Calculated properties

| compound | symmetry | case | theory | remark | result | measured |
|---|---|---|---|---|---|---|
| the intermediate in the aqueous cleavage of the Ge-Ge bond of Ge(OH)-Ge at a corner of a ten-atom cage cut from germanium and capped with H, as on a (111) face (a cluster model of germanium) by OH⁻ | - | 3 further explicit waters, etchant at 1 mol/L, direct path with no adduct; at this point: with the bond broken and a new group on the center | B3LYP-D4/C-PCM | - | Ge-Ge bond distance (bond to the leaving group) 3.768 Å | - |
| Ag3Sn | Pmmn | D0a, setting with a > c > b | RPBE | - | a-axis length 6.180 Å; b lattice parameter 4.938 Å; unit cell dimension c 5.313 Å | a = 4.78, b = 5.968, c = 5.184 Å (diffraction, on the paper's own axes) |
| gaseous Ni(PH3) | - | name: (phosphine)nickel | ωB97M-V//ωB97X-D3(BJ) | not checked against measurements | negative-ion vertical detachment energy (ion made up of loosely held fragments) 1.06 eV | - |
| TS2 for Ge–Si bond cleavage in GeH(SiH3)F-SiH3 (SiGe cluster model) by aqueous OH⁻ | - | 3 further explicit waters, etchant at 1 mol/L, associative path; at this point: Ge-Si breaks | B3LYP-D4/C-PCM | - | interatomic distance r(Ge-Si) for the bond to the departing group 3.159 Å; abs(ν_imag) 130 cm-1 | - |
| In-Ga-Zn oxide (amorphous, 10:1:1 metal atomic ratio) | - | Ga atom (bonded to 4 O at 1.85 to 1.91 Å), defect-free, melt-quenched sample 6 | r²SCAN | such values missed their lab check; a learned potential made the glass | C_Q(⁷¹Ga) 18.0 MHz; ηQ 0.71 | - |
| additional zirconium atom in the amorphous HfO2 matrix | - | charge state q = +4, lowest-energy site per supercell, averaged over supercells | r²SCAN | a learned potential made the glass | QTAIM charge of Zr 2.66 e; net magnetic moment (spin) 0.0 Bohr magnetons | - |
| (Ga, W) co-doped rutile TiO2 with 2 Ga and 1 W on Ti sites in 16 formula units | - | lowest-energy ordering among those sampled, stress-free, SG Fmm2, parent rutile axes labelled so that a ≤ b | GGA-PBEsol | the same calculation in PBEsol on the r2SCAN+rVV10 structure missed its lab check | optical dielectric constant along the a axis 6.80; bb component of the electronic dielectric tensor 6.80; optical dielectric constant along the c axis 8.07 | - |
| SiOₓ glass (x = 1.5, simulated as Si44O66) | - | reaction Si-O + H2 → Si-H + H-O of one molecule with one Si-O bond, lowest of all such bonds tested | r2SCAN on r2SCAN+rVV10 geometries | the same calculation in r2SCAN+rVV10 missed its lab check on reaction energies; the glass is a bond-switching model | product-state energy with the free molecule plus empty glass as the zero of energy (negative = more stable) 0.70 eV | - |
| gas-phase ligand exchange Ru(acac)2(CO)2 + AlH3 → RuH(acac)(CO)2 + AlH2(acac) | - | acac: acetylacetonate | PW6B95-D3(BJ)//ωB97X-D3(BJ) (ωB97X-V for some structures) | not checked against measurements; one step's saddle wasn't found in DFT | enthalpy of the singlet transition state for step 1 of 2 relative to the separated reactants at 298 K -52.4 kJ mol⁻¹ | - |
| rutile GeO2 | - | Co on the Ge site (Co_Ge), charge 0, spin 1/2, about D2h symmetry, nucleus: O with 2 Ge at 1.86 to 1.91 Å and 1 Co at 1.87 Å, 1.87 Å from the atom with the most spin, mean of 4 alike | HSE | - | ¹⁷O HFC principal value Aii (lowest in magnitude) -1.25 MHz; oxygen-17 hyperfine interaction tensor eigenvalue with the middle absolute value 11.8 MHz; ¹⁷O principal hyperfine coupling constant (largest in magnitude) -14.0 MHz; core-polarisation term of the isotropic ¹⁷O HFCC -1.23 MHz | - |
| ferroelectric LiTaO3 | R3c | Be on the Li site (Be_Li) | DD-RSH-CAM | a further charge may be stable; this method missed its lab check | most positive stable charge state 1 e; minimum stable charge state 0.00 e | - |
| interface-adjacent As vacancy in the Al2O3/In0.5Ga0.5As(001) heterostructure with a cation-terminated In0.5Ga0.5As surface | - | 2.0 Å from interface 1 toward the In0.5Ga0.5As bulk, top cation-terminated (001) In0.5Ga0.5As/Al2O3 boundary, bonds to 2 Ga + 2 In | TASK | one site in one model; a metastable level in HSE06; includes a wider rearrangement of the stack; the same calculation in HSE06 missed its lab check | E(+1/0) − EV, with EV of In0.5Ga0.5As 0.54 eV; E(0/-1) − EV, with EV of In0.5Ga0.5As 0.53 eV | - |
| reaction SiF3-SiH2SiH3 + F⁻ (Si-Si cleavage, aqueous, Si cluster model) | - | 1 M etchant, 3 more waters treated explicitly, associative channel, distinct from the lowest-lying path found | PBE0-D3(BJ)/SMD//B3LYP-D4 | this method missed its lab check; rough, as a constrained structure stands in for a saddle | maximum Gibbs energy rise from the reactants or any minimum to a later transition state at 25 °C 76.7 kJ mol⁻¹ | - |
| Si(100)-(2×1), with one NH2 and one H on each dimer, and every NH2 on the same side of the row | - | band of the C-H stretch of CH2 bonded to C and N (the higher in wavenumber of 2 such; 3 modes per cell) at the reacting site after the step N-H* + Hf(NEtMe)4 → N-Hf(NEtMe)3* + HNEtMe, 1.2 nm² cell | GGA-PBEsol | not checked against measurements; the product may have lower forms | surface-normal component of the infrared intensity per cell 5.9 km/mol | - |
| substrate-free ZrO2 film with a thickness of 6 cation layers, cut parallel to the (111) plane of the polar Pca21 crystal | - | polar axis c, with 1 × (OH⁻ added on the positive face and H⁺ added on the negative face), doped with 1 Al for Zr and 1 interstitial H per 46 Å² cell, dopants in the outermost cation layer at the polarization's positive face | LDA on r2SCAN+rVV10 geometries | not checked against measurements; sensitive to the arrangement of H | dopant-induced shift in the vacuum-level step ΔE_vac (P+ surface minus P− surface) 0.26 eV | - |
| clean aluminum (111) surface | - | ordered monolayer of the thiol C8H18S (R-SH → RS* + ½ H2, R = octyl), 4.15 × 10¹⁴ molecules/cm², 2 per cell | rev-vdW-DF2 | not checked against measurements; a thicker slab binds a little more weakly | reaction energy per molecule relative to the uncoated surface and gas-phase molecules (negative = favorable) -1.79 eV; energy change per unit area on reaction of the gas with the uncoated surface (negative if energy is released) -7.4 eV/nm² | - |
| gaseous WCp(CO)2(NO) | - | name: dicarbonyl(cyclopentadienyl)(nitrosyl)tungsten | binary-encounter-Bethe (BEB) theory on G0W0 levels//ωB97X-D3(BJ) | not checked against measurements | maximum total electron-impact ionization cross section 26.8 Å²; energy of the electron-impact ionisation cross-section maximum 78 eV | - |
| 3C-GaP | - | Au on the Ga site (Au_Ga), charge +1, spin 3/2, about Td symmetry, nucleus: Ga with 4 P at 2.36 Å, 7.7 Å from the atom with the most spin, mean of 12 alike | PBEsol on HSE06 geometries | the ground state is unsure; a mean over unlike nuclei or directions; not a gapped ground state in this method; the isotropic part lacks core polarization | isotropic hyperfine parameter a(⁶⁹Ga) 1.84 MHz; ⁶⁹Ga anisotropic hyperfine parameter b (A∥ = a + 2b) 0.58 MHz | - |
| SiOₓ glass (x = 1.75, simulated as Si40O70) | - | one He atom, static, min.-energy site, 1 cell, d(center–nearest atom) = 3.13 Å in pristine glass, min. contact d(He···O) = 3.12 Å | r2SCAN+rVV10 | the glass is a bond-switching model | net atomic charge on He (Bader) -0.01 e; largest single-atom displacement of the glass network 0.01 Å; deformation energy of the glass 0.00 eV | - |
| corundum (Al2O3) | - | Zr–Ca defect pair (Zr_Al–Ca_Al), charge +2, spin 1, about C1 symmetry, nucleus: Al with 6 O at 1.80 to 2.19 Å, 2.19 Å from the atom with the most spin | PBEsol on HSE06 geometries | - | ²⁷Al quadrupolar coupling constant -6.56 MHz; N↑ − N↓ in the atom's Voronoi cell -0.002 electrons | - |
| β-Ga2O3 | - | H–Zr defect pair (H_i–Zr_Ga), charge 0, at a 6-fold site of Ga, Cs symmetry, local vibrational mode: the highest of 3 | HSE06 at r2SCAN's lattice | - | harmonic vibrational frequency (80-site supercell, single k-point) 1511 cm-1 | - |
| In-Ga-Zn oxide (amorphous, 2:3:1 metal atomic ratio) | - | O atom (bonded to 2 Ga and 1 Zn; 1.84 Å from the defect) at interstitial H (charge -1; as a hydroxyl; nearest metals Zn at 2.3 Å, Ga at 2.5 Å, In at 2.7 Å, In at 3.0 Å and Ga at 3.1 Å) | r²SCAN | such values missed their lab check; a learned potential made the glass; it may ionize in a larger cell; metals trap two of the electrons, and in HSE06 such forms are almost never as stable as charge +1; includes a lasting rearrangement of the glass | ¹⁷O quadrupolar coupling constant C_Q -5.03 MHz; ηQ 0.73 | - |
| splitting of surface-bound C2H2 into surface-bound CHC and H on the Al/Rh-terminated (110) face of RhAl already carrying 15.8 adsorbed aluminum atoms per square nanometer | - | periodic surface cell of 1.01 square nanometres | optB88-vdW//rev-vdW-DF2 | the same calculation in rev-vdW-DF2 missed its lab check on clean surfaces' barriers; the surface itself rearranges; an adsorbed state may be short-lived | transition-state energy relative to the separately adsorbed products 1.11 eV | - |
| the gas-phase reaction TaCl5(NH3) → TaCl5 + NH3 | - | - | a collision-limit estimate on r2SCAN-D4//PBE0-D3(BJ) | not checked against measurements | maximum possible log10 k∞ at 200 °C, k∞ in s⁻¹ 5.1; maximum possible log10 k∞ at 300 °C, k∞ in s⁻¹ 7.2; maximum possible log10 k∞ at 400 °C, k∞ in s⁻¹ 8.6 | - |